TaHfC2 [P4/mmm] (on the lattice of TaNbC2) was studied in DFT (r2SCAN), where its bulk resistivity at room temperature equals 13.6 micro-ohm cm.

Within DFT (r2SCAN), Mo2TaW [Fm-3m, cubic] is found to have a bulk resistivity at room temperature of 4.7 micro-ohm cm.

Within DFT (PBEsol), shandite-type Ni3Sn2S2 [R-3m] (at 2.5 GPa) is found to have a bulk resistivity at room temperature of 36.8 micro-ohm cm. In the lab, Ni3Sn2S2 (R-3m) at ambient pressure shows a resistivity of 40 μΩ cm (polycrystal, 98% dense, 300 K, Linseis LSR3-800).

Within DFT (PBEsol), HfZr2C3 [P-3m1] (on the lattice of HfTa2C3) is found to have a bulk resistivity at room temperature of 9.4 micro-ohm cm.